First-principles data

Measurements on CeRu4P12 (Im-3) find a = 8.042 Å (polycrystal, X-ray diffraction). With rev-vdW-DF2, we obtain for CeRu4P12 (Im-3) a lattice constant a of 8.073 Å.

Calculations on B2 ScIr with LAK yield a net magnetic moment of 0.0 μB per atom.

When TiN (Fm-3m) is measured, the volume is 9.51 Å³/atom (diffraction). With DFT (r2SCAN), we obtain for TiN (titanium nitride) a volume of 9 Å³ per atom.

Experiment gives ZnSiAs2 (I-42d) an electronic permittivity of 10.308 (in the basal plane). Calculations on chalcopyrite ZnSiAs2 (on the r2SCAN structure) with r2SCAN with independent particles and HSE06's gap yield an electronic permittivity of 10.4.

Experimentally, GeP (C2/m) has a = 15.14, b = 3.638, c = 9.19 Å (on the paper's own axes). Calculations on monoclinic GeP (C2/m) with DFT-PBEsol yield a lattice constant a of 14.393 Å, a lattice constant b of 3.675 Å, a lattice constant c of 8.977 Å and a cell angle β of 97.34 degrees.

As measured, NbBr5 (phase not stated) has a band gap of 2.0 eV. Calculations on NbBr5 (niobium bromide) (P-1) (on the r2SCAN+rVV10 structure) with HSE06 with spin-orbit coupling yield a calculated band gap of 2.3 eV.

When Bi2Te3 (R-3m) is measured, the electronic permittivity is 85 (in the basal plane). Calculations on rhombohedral Bi2Te3 with DFT-PBE yield an electronic permittivity of 24.2.

In the lab, SrCl2 (Fm-3m) shows a zone-centre TO phonon of 141 cm⁻¹ (fluorite, single crystal, infrared). Calculations on cubic SrCl2 with B3LYP yield a TO phonon at Γ of 124 cm⁻¹.

Calculations on ErBiW2O9 (erbium bismuth tungsten oxide) (Pnma) with optB86b-vdW (remark: 4f levels left out) yield a calculated band gap of 2.7 eV.

As measured, KTiO(AsO4) (Pna21) has a static permittivity of 18. With BLYP, we obtain for KTP-type KTiO(AsO4) a static dielectric constant of 19.

Calculations on Ta5Ge3 (tantalum germanide) (I4/mcm) with r2SCAN+D3 yield a volume of 16 Å³ per atom.

Calculations on Ga3 Ge2 O10 Pr3 S3 (P-62c) (on the r2SCAN structure) with r2SCAN+U, with Pr³⁺ and U = 5 eV yield a calculated band gap of 3.7 eV.

In the lab, Ir (Fm-3m) shows a longitudinal speed of sound of 5380 m/s (fcc, 293 K) and a Debye temperature of 420 K (low-temperature value). Calculations on Ir with DFT (r2SCAN) yield a longitudinal speed of sound of 5.58 km/s and a Debye temperature of 444 K.

Calculations on BaHo2ZnO5 (barium holmium zinc oxide) (Pnma) with DFT-PBE yield an electronic permittivity of 4.54.

With AM05, we obtain for zinc-blende BeTe an elastic constant C33 of 98.4 GPa, an elastic constant C44 of 50.1 GPa and an elastic constant C66 of 50.1 GPa.

With DFT-PBEsol, we obtain for Cs2CdGe3Se8 (P212121) a formation energy of -0.6 eV per atom.

Measurements on NaIn(TeO3)2 (Pbca) find a volume of 14.96 Å³/atom (298 K, diffraction). Calculations on NaIn(TeO3)2 (Pbca) with MS2 yield a volume of 15 Å³ per atom.

When LiPd2Ge (Fm-3m) is measured, a = 6.008 Å (Heusler L21, 300 K, powder XRD). With HSE06+D3, we obtain for Heusler LiPd2Ge a lattice constant a of 5.906 Å.

As measured, Mn2P2O7 (C2/m) has a static permittivity of 7.34 (ceramic, microwave frequency). Calculations on thortveitite-type Mn2P2O7 (C2/m) with HSEsol yield a static dielectric constant of 9.

Experiment gives P2 Se6 Sn2 (P21/c) a band gap of 1.73 eV (single crystal). With G₀W₀@r2SCAN, we obtain for P2 Se6 Sn2 (P21/c) (on the r2SCAN+rVV10 structure) a calculated least direct gap of 2.13 eV.

In the lab, Pr2O3 (P-3m1) shows a formation enthalpy of -1810 kJ/mol, or -3.751 eV/atom (powder, 298 K, solution calorimetry). Calculations on A-type Pr2O3 (P-3m1) with r2SCANh yield a formation energy of -3.6 eV per atom.

As measured, Br1 Cd1 Hg1 S1 (orthorhombic) has a band gap of 2.41 eV. With r2SCAN0, we obtain for Br1 Cd1 Hg1 S1 (Cmmm) a calculated band gap of 0.0 eV.

Experiment gives SnS2 (P-3m1) a formation enthalpy of -167 kJ/mol (298 K). Calculations on 2H-SnS2 with r2SCAN+rVV10 yield a formation energy of -0.5 eV per atom.

Experiment gives Cs3Sb2Cl9 (orthorhombic beta phase, Pnma) an optical gap of 2.98 eV (UV-vis diffuse reflectance). Calculations on α-Cs3Sb2Cl9 (P321) (on the r2SCAN+rVV10 structure) with PBEsol-1/2 yield a calculated least direct gap of 3.49 eV.

With B3LYP, we obtain for Ba2 Ca1 Cu2 O8 Tl2 (I4/mmm) a calculated band gap of 1.4 eV.

Experiment gives ZnCO3 (R-3c) a bulk modulus of 124 GPa. With MS2, Reuss's bound, as under hydrostatic pressure, we obtain for smithsonite (ZnCO3) (R-3c) a bulk modulus of 128 GPa.

Measurements on TiPd3 (Pm-3m) find a volume of 13.94 Å³/atom (diffraction). With r2SCAN-L, we obtain for D024 TiPd3 (P63/mmc) a volume of 15 Å³ per atom.

When LiCoO2 (R-3m) is measured, a = 2.816, c = 14.05 Å (layered α-NaFeO2 type (HT), powder, hydrothermally synthesised, XRD). With DFT-PBE, we obtain for layered LiCoO2 a lattice constant a of 2.849 Å and a lattice constant c of 14.019 Å.

With LAK, we obtain for the Pd-Al compound Pd2Al (Pnma) a lattice constant a of 5.554 Å, a lattice constant b of 4.142 Å and a lattice constant c of 7.902 Å.

When CeAl2 (Fd-3m) is measured, the bulk modulus is 63 GPa (C15 Laves, powder, 298 K, methanol-ethanol medium, high-pressure XRD). Calculations on MgCu2-type CeAl2 with rVV10 yield a bulk modulus of 70 GPa.

With revPBE, we obtain for Yb2Ni12P7 (ytterbium nickel phosphide) (P-6) a spin moment of Ni of 0.00 μB.

With hybrid DFT (HSE06), we obtain for SrSeO4 (P21/c) (on the r2SCAN structure) a calculated band gap of 6.0 eV.